C4H7NO6P2S2 (P-1): calculated and measured properties

Volume: calculated: r2SCAN+rVV10 10.53 Å³/atom | experiment: 10.68 Å³/atom (193 K, diffraction)